{"compound": "hexagonal Sc3In", "method": "BEEF-vdW", "Sc spin moment [Bohr magnetons]": 0.40, "observed": "ordered moment 0.051 μB (for Sc, magnetisation)"}